Calculated properties

cubic CuTi3 (Fm-3m, no. 225), in the Ti3Ir lattice / r2SCAN (remark: doubtful) / largest spin moment on one atom 1.570 μB
triclinic In2MnS2Se2 (P1, no. 1), in the MnGa2S2Se2 lattice / TASK / largest spin moment on one atom 4.395 μB
orthorhombic CrCuO2 (Cmcm, no. 63) / DD-r2SCANH / largest spin moment on one atom 2.559 μB; vs experimental value: CrCuO2 (R-3m): ordered moment 2.8 μB (single crystal, for Cr, 5 K, neutron diffraction)
HfVF6 (Fm-3m), on the lattice of HfNbF6 / LDA+U / largest spin moment on one atom 2.645 μB
monoclinic Ba3CoO6 (C2/m, no. 12), in the Ba3IrO6 lattice / HSE06 / largest spin moment on one atom 1.770 μB
hexagonal CuGdO2 (P6_3/mmc, no. 194) / EV93 / largest spin moment on one atom 6.735 μB
monoclinic Ba4CuO6Zn (C2/m, no. 12) / HSE06 / largest spin moment on one atom 0.650 μB
tetragonal Ag2CuNb (P4/mmm, no. 123), in the NbRu2Cu lattice / SOGGA / largest spin moment on one atom 0.000 μB
tetragonal Co3FeGa4 (P4/mmm, no. 123) / PBEsol+SOC / largest spin moment on one atom 2.077 μB / largest orbital moment on one atom, in size 0.070 μB
tetragonal La2Mn2O3S2 (I4/mmm, no. 139) / WC / largest spin moment on one atom 3.971 μB
CrTi2SiC4 (P3m1) / r2SCAN+SOC / largest spin moment on one atom 2.130 μB / largest orbital moment on one atom, in size 0.022 μB
VInF3 (Pm-3m) / PBEsol+U / largest spin moment on one atom 2.461 μB
CaMnSi2O6 (R-3), -3% uniaxial strain along [11-20], other dimensions held / HSE06 / largest spin moment on one atom 4.455 μB / uniaxial stress, positive in tension -5.950 GPa
pyrophanite (MnO3Ti) (R-3, no. 148) / PBEsol / largest spin moment on one atom 3.999 μB; vs experimental value: ordered moment 4.55 μB (for Mn, at 4.2 K, by neutron diffraction)
trigonal ordered VI0.25Br1.75 (P3m1, no. 156) / HSE06+D3(BJ) (remark: not the ground state) / largest spin moment on one atom 2.696 μB
AgNi2AlO4 (I-42m) / r2SCAN / largest spin moment on one atom 1.589 μB